Calculated properties

| Compound | Space group | measured | Functional | Result |
|---|---|---|---|---|
| YHf2Ta | Pmm2 | - | DFT-PBE | mass per unit volume 11.28 g/cm3; average nearest-neighbor distance 3.065 Å; lattice parameter a 3.165 Å; unit cell dimension b 5.060 Å; unit-cell edge length c 5.765 Å; average distance from the Ta site to its 12 nearest neighbors 3.173 Å |
| Sn3GeO8 | P3m1 | - | DFT-PBE | mass per unit volume 2.826 g/cm3; average nearest-neighbor distance 1.846 Å; lattice parameter a 6.122 Å; unit-cell edge length c 10.08 Å; average distance from the Ge site to its 4 nearest neighbors 1.752 Å |
| ordered ZrSe1.5Te0.5 | P3m1 | - | r²SCAN+D3(BJ) | mass per unit volume 5.610 g/cm3; average nearest-neighbor distance 2.742 Å; lattice parameter a 3.747 Å; average distance from the Zr site to its 6 nearest neighbors 2.762 Å |
| CSi7 | P-4m2 | - | DFT-PBE | mass per unit volume 2.459 g/cm3; average nearest-neighbor distance 2.227 Å; lattice parameter a 3.670 Å; unit-cell edge length c 10.46 Å; average distance from the C site to its 4 nearest neighbors 2.082 Å |
| TiNbMo2 | P2/m | - | DFT-PBEsol | mass per unit volume 8.717 g/cm3; average nearest-neighbor distance 2.702 Å; lattice parameter a 2.792 Å; unit cell dimension b 4.379 Å; unit-cell edge length c 5.254 Å; lattice angle β of the conventional cell 99.42 degrees |
| La3AlP | Pm-3m | - | DFT-PBEsol | mass per unit volume 4.721 g/cm3; average nearest-neighbor distance 2.981 Å; lattice parameter a 5.507 Å; average distance from the P site to its 6 nearest neighbors 2.753 Å |
| HfSeTe | P-3m1 | - | PBE+D3(BJ) | mass per unit volume 8.010 g/cm3; average nearest-neighbor distance 2.748 Å; lattice parameter a 3.739 Å; unit-cell edge length c 13.19 Å; average distance from the Hf site to its 6 nearest neighbors 2.787 Å |
| Fe3TeO6 | R3 | - | DFT-PBEsol | mass per unit volume 5.953 g/cm3; average nearest-neighbor distance 1.994 Å; lattice parameter a 5.229 Å; unit-cell edge length c 13.82 Å; average distance from the Fe site to its 6 nearest neighbors 2.063 Å |
| Mg3Si2GeP6 | P31m | - | DFT (r2SCAN) | mass per unit volume 2.477 g/cm3; average nearest-neighbor distance 2.283 Å; lattice parameter a 6.736 Å; unit-cell edge length c 6.611 Å; mean radius of the first coordination shell around the phosphorus site 2.418 Å |
| bismuth oxytelluride | I4/mmm | a = 3.98, c = 12.7 Å (tetragonal layered) | DFT (LDA) | mass per unit volume 9.863 g/cm3; average nearest-neighbor distance 2.532 Å; lattice parameter a 3.942 Å; unit-cell edge length c 12.52 Å; average distance from the Te site to its 20 nearest neighbors 3.618 Å |
| Re2SSeTe2 | P3m1 | - | r²SCAN+rVV10 | mass per unit volume 9.365 g/cm3; average nearest-neighbor distance 2.538 Å; lattice parameter a 3.341 Å; unit-cell edge length c 13.55 Å; average distance from the Re site to its 6 nearest neighbors 2.591 Å |
| Ca5Zn2O7 | C2/m | - | DFT-PBEsol | mass per unit volume 4.221 g/cm3; average nearest-neighbor distance 2.180 Å; lattice parameter a 10.18 Å; unit cell dimension b 4.696 Å; unit-cell edge length c 7.422 Å; lattice angle β of the conventional cell 100.6 degrees |
| Ir2Cu | P4/mmm | - | DFT-PBEsol | mass per unit volume 16.55 g/cm3; average nearest-neighbor distance 2.450 Å; lattice parameter a 3.849 Å; unit-cell edge length c 3.034 Å; average distance from the Ir site to its 4 nearest neighbors 2.450 Å |
| Sr2AlNbO6 | P4/mmm | - | DFT-PBEsol | mass per unit volume 5.486 g/cm3; average nearest-neighbor distance 2.098 Å; lattice parameter a 5.473 Å; unit-cell edge length c 3.952 Å; average distance from the Al site to its 6 nearest neighbors 1.939 Å |
| Li3Ag | Fm-3m | a = 6.515 Å (X-ray powder diffraction) | DFT-PBEsol | mass per unit volume 3.259 g/cm3; average nearest-neighbor distance 2.772 Å; lattice parameter a 6.401 Å; average distance from the Ag site to its 8 nearest neighbors 2.772 Å |
| NbPBr | P-6m2 | - | PBE+D3(BJ) | mass per unit volume 5.882 g/cm3; average nearest-neighbor distance 2.575 Å; lattice parameter a 3.322 Å; unit-cell edge length c 12.04 Å; average distance from the Br site to its 3 nearest neighbors 2.650 Å |
| ReSbBr | P-6m2 | - | rVV10 | mass per unit volume 9.225 g/cm3; average nearest-neighbor distance 2.752 Å; lattice parameter a 3.294 Å; unit-cell edge length c 14.86 Å; average distance from the Sb site to its 3 nearest neighbors 2.782 Å |
| Nb3Se2Te4 | P3m1 | - | PBE+D3(BJ) | mass per unit volume 7.380 g/cm3; average nearest-neighbor distance 2.704 Å; lattice parameter a 3.555 Å; unit-cell edge length c 19.47 Å; average distance from the Nb site to its 6 nearest neighbors 2.727 Å |
| ordered Sc0.75Al0.25N | Pmmm | - | DFT-PBE | mass per unit volume 4.168 g/cm3; average nearest-neighbor distance 2.176 Å; lattice parameter a 3.119 Å; unit cell dimension b 4.468 Å; unit-cell edge length c 6.230 Å; average distance from the Al site to its 6 nearest neighbors 2.168 Å |
| HfSi3C2Ge2 | P3m1 | - | DFT-PBEsol | mass per unit volume 6.108 g/cm3; average nearest-neighbor distance 2.131 Å; lattice parameter a 3.110 Å; unit-cell edge length c 14.02 Å; average distance from the Hf site to its 10 nearest neighbors 2.981 Å |
| YAl4N5 | R-3m | - | DFT-PBEsol | mass per unit volume 4.686 g/cm3; average nearest-neighbor distance 2.090 Å; lattice parameter a 2.990 Å; unit-cell edge length c 36.64 Å; average distance from the Al site to its 6 nearest neighbors 2.074 Å |
| CrMoO6 | P4/mmm | - | DFT-PBEsol | mass per unit volume 4.008 g/cm3; average nearest-neighbor distance 1.828 Å; lattice parameter a 3.707 Å; unit-cell edge length c 7.354 Å; average distance from the Cr site to its 6 nearest neighbors 1.830 Å |
| Sr2ZrSnO6 | P4/mmm | - | DFT-PBE | mass per unit volume 5.656 g/cm3; average nearest-neighbor distance 2.226 Å; lattice parameter a 4.145 Å; unit-cell edge length c 8.222 Å; average distance from the Sr site to its 12 nearest neighbors 2.923 Å |
| Cu3O2Se | P-6m2 | - | DFT-PBEsol | mass per unit volume 6.222 g/cm3; average nearest-neighbor distance 1.936 Å; lattice parameter a 3.475 Å; unit-cell edge length c 15.39 Å; mean radius of the first coordination shell around the oxygen site 2.027 Å |